PdInSn (P3m1) by GGA-PBE -> density 8.521 g cm⁻³, average distance from each atom to its closest neighbor 2.775 Å, lattice parameter along the a axis 3.422 Å, c 6.531 Å, ⟨d⟩ from the Pd site to its 6 NNs 2.783 Å
LiBiMoO6 (Imma) by r2SCAN meta-GGA -> density 4.761 g cm⁻³, average distance from each atom to its closest neighbor 2.001 Å, lattice parameter along the a axis 7.356 Å, unit cell dimension b 7.385 Å, c 10.47 Å, ⟨d⟩ from the Mo site to its 6 NNs 1.897 Å
NbAl (I41/amd) by GGA-PBE -> density 5.879 g cm⁻³, average distance from each atom to its closest neighbor 2.787 Å, lattice parameter along the a axis 3.941 Å, c 8.722 Å, ⟨d⟩ from the Nb site to its 12 NNs 2.888 Å
Zr3NbN4 (Imma) by r2SCAN meta-GGA -> density 7.476 g cm⁻³, average distance from each atom to its closest neighbor 2.246 Å, lattice parameter along the a axis 4.542 Å, unit cell dimension b 4.544 Å, c 18.20 Å
MgIn2O4 (Imma) by GGA-PBEsol -> density 6.005 g cm⁻³, average distance from each atom to its closest neighbor 2.092 Å, lattice parameter along the a axis 6.242 Å, unit cell dimension b 6.362 Å, c 8.855 Å, In-site bond distance averaged over the first neighbor shell 2.131 Å
LiRuIn2 (Fm-3m) by GGA-PBEsol -> density 8.475 g cm⁻³, average distance from each atom to its closest neighbor 2.780 Å, lattice parameter along the a axis 6.420 Å, ⟨d⟩ from the In site to its 8 NNs 2.780 Å; vs experiment: a = 6.439 Å (diffraction)
Cs2Ga2Br3Cl3 (Fmm2) by GGA-PBEsol -> density 4.144 g cm⁻³, average distance from each atom to its closest neighbor 2.747 Å, lattice parameter along the a axis 10.38 Å, unit cell dimension b 10.86 Å, c 10.68 Å, ⟨d⟩ from the Ga site to its 6 NNs 2.661 Å
BaSrHfZrO6 (Pmmm) by GGA-PBE -> density 6.676 g cm⁻³, average distance from each atom to its closest neighbor 2.262 Å, lattice parameter along the a axis 4.186 Å, unit cell dimension b 5.923 Å, c 5.925 Å, ⟨d⟩ from the Zr site to its 6 NNs 2.099 Å
WRe3S4Te4 (P3m1) by rVV10 -> density 8.725 g cm⁻³, average distance from each atom to its closest neighbor 2.600 Å, lattice parameter along the a axis 3.362 Å, c 26.86 Å, ⟨d⟩ from the Re site to its 6 NNs 2.643 Å
PbCaHf2O6 (P4/mmm) by GGA-PBEsol -> density 8.532 g cm⁻³, average distance from each atom to its closest neighbor 2.208 Å, lattice parameter along the a axis 5.777 Å, c 4.084 Å, ⟨d⟩ from the Pb site to its 12 NNs 2.908 Å
NbVCo3Cu3 (P-4m2) by GGA-PBEsol -> density 9.040 g cm⁻³, average distance from each atom to its closest neighbor 2.517 Å, lattice parameter along the a axis 3.583 Å, c 7.315 Å, ⟨d⟩ from the V site to its 12 NNs 2.521 Å
ordered Ba0.5Sr0.5ZrO3 (Imm2) by GGA-PBE -> density 5.703 g cm⁻³, average distance from each atom to its closest neighbor 2.215 Å, lattice parameter along the a axis 5.926 Å, unit cell dimension b 8.336 Å, c 5.934 Å, ⟨d⟩ from the Zr site to its 6 NNs 2.116 Å
ReSSe (P63mc) by PBE+D3(BJ) -> density 9.191 g cm⁻³, average distance from each atom to its closest neighbor 2.437 Å, lattice parameter along the a axis 3.137 Å, c 12.60 Å, ⟨d⟩ from the Re site to its 6 NNs 2.472 Å
TiRuNbN3 (P3m1) by r2SCAN meta-GGA -> density 7.746 g cm⁻³, average distance from each atom to its closest neighbor 2.095 Å, lattice parameter along the a axis 3.107 Å, c 7.281 Å, ⟨d⟩ from the Ru site to its 6 NNs 2.171 Å
CuInC2O6 (R-3) by GGA-PBEsol -> density 4.801 g cm⁻³, average distance from each atom to its closest neighbor 1.473 Å, lattice parameter along the a axis 4.783 Å, c 15.62 Å, ⟨d⟩ from the In site to its 6 NNs 2.180 Å
ordered K0.5Li0.5Ge (Imm2) by GGA-PBEsol -> density 2.260 g cm⁻³, average distance from each atom to its closest neighbor 2.658 Å, lattice parameter along the a axis 4.696 Å, unit cell dimension b 8.111 Å, c 7.382 Å, ⟨d⟩ from the K site to its 8 NNs 3.472 Å
Sr2ZrGeO6 (Fm-3m) by r2SCAN meta-GGA -> density 5.784 g cm⁻³, average distance from each atom to its closest neighbor 2.096 Å, lattice parameter along the a axis 7.935 Å, ⟨d⟩ from the Ge site to its 6 NNs 1.897 Å
MgSnSTe (P4/mmm) by GGA-PBEsol -> density 5.034 g cm⁻³, average distance from each atom to its closest neighbor 2.885 Å, lattice parameter along the a axis 4.080 Å, c 5.998 Å, ⟨d⟩ from the Mg site to its 6 NNs 2.923 Å
W2MoReSe8 (Pm) by PBE+D3(BJ) -> density 8.754 g cm⁻³, average distance from each atom to its closest neighbor 2.531 Å, lattice parameter along the a axis 5.896 Å, unit cell dimension b 3.252 Å, c 12.74 Å, conventional unit-cell parameter β 95.57 degrees
YPt2InP (P4/nmm) by GGA-PBEsol -> density 10.86 g cm⁻³, average distance from each atom to its closest neighbor 2.630 Å, lattice parameter along the a axis 4.367 Å, c 10.02 Å, ⟨d⟩ from the P site to its 4 NNs 2.363 Å
GaB2N2P (Amm2) by r²SCAN+rVV10 -> density 3.188 g cm⁻³, average distance from each atom to its closest neighbor 1.577 Å, lattice parameter along the a axis 6.802 Å, unit cell dimension b 2.934 Å, c 15.69 Å, Ga-site bond distance averaged over the first neighbor shell 1.810 Å
Mn (Fm-3m) by GGA-PBEsol -> density 8.815 g cm⁻³, average distance from each atom to its closest neighbor 2.446 Å, lattice parameter along the a axis 3.459 Å, ⟨d⟩ from the Mn site to its 12 NNs 2.446 Å; vs experiment: Mn (bcc): density = 7.43 g/cm³ (293 K)
PbZnSSe (R3m) by GGA-PBEsol -> density 5.888 g cm⁻³, average distance from each atom to its closest neighbor 2.510 Å, lattice parameter along the a axis 3.912 Å, c 24.50 Å, ⟨d⟩ from the Zn site to its 4 NNs 2.392 Å
InAl2P2N (P3m1) by GGA-PBEsol -> density 3.669 g cm⁻³, average distance from each atom to its closest neighbor 2.248 Å, lattice parameter along the a axis 3.691 Å, c 9.386 Å, ⟨d⟩ from the N site to its 4 NNs 2.177 Å
LuPO4 (P21/c) by GGA-PBEsol -> density 6.850 g cm⁻³, average distance from each atom to its closest neighbor 1.666 Å, lattice parameter along the a axis 6.249 Å, unit cell dimension b 6.689 Å, c 7.790 Å, conventional unit-cell parameter β 126.5 degrees; vs experiment: LuPO4 (I41/amd): density = 6.53 g/cm³
SnYSbS4 (I-4m2) by GGA-PBEsol -> density 4.471 g cm⁻³, average distance from each atom to its closest neighbor 2.695 Å, lattice parameter along the a axis 5.533 Å, c 11.10 Å, ⟨d⟩ from the Y site to its 6 NNs 2.733 Å
ordered Mg0.8Cd0.2Te (R3m) by GGA-PBE -> density 4.043 g cm⁻³, average distance from each atom to its closest neighbor 2.822 Å, lattice parameter along the a axis 4.620 Å, c 56.49 Å, ⟨d⟩ from the Te site to its 4 NNs 2.828 Å
Pt2Ru2GeSi (R3m) by GGA-PBEsol -> density 12.56 g cm⁻³, average distance from each atom to its closest neighbor 2.426 Å, lattice parameter along the a axis 4.013 Å, c 39.40 Å, ⟨d⟩ from the Ru site to its 10 NNs 2.681 Å
MgSiN2 (P3m1) by GGA-PBE -> density 3.009 g cm⁻³, average distance from each atom to its closest neighbor 1.793 Å, lattice parameter along the a axis 3.108 Å, c 5.303 Å, Si-site bond distance averaged over the first neighbor shell 1.645 Å; vs experiment: MgSiN2 (Pna21): density = 3140 kg/m³ (ceramic, 300 K)
ZnSnN2 (R-3m) by GGA-PBE -> density 7.587 g cm⁻³, average distance from each atom to its closest neighbor 2.249 Å, lattice parameter along the a axis 3.205 Å, c 15.65 Å, ⟨d⟩ from the Sn site to its 6 NNs 2.233 Å
InAuS (Cmme) by GGA-PBE -> density 6.063 g cm⁻³, average distance from each atom to its closest neighbor 2.505 Å, unit cell dimension b 10.43 Å
NaCl-type ZrAs by GGA-PBEsol -> density 6.999 g cm⁻³, average distance from each atom to its closest neighbor 2.701 Å, lattice parameter along the a axis 5.402 Å, ⟨d⟩ from the As site to its 6 NNs 2.701 Å; vs experiment: a = 5.434 Å (B1)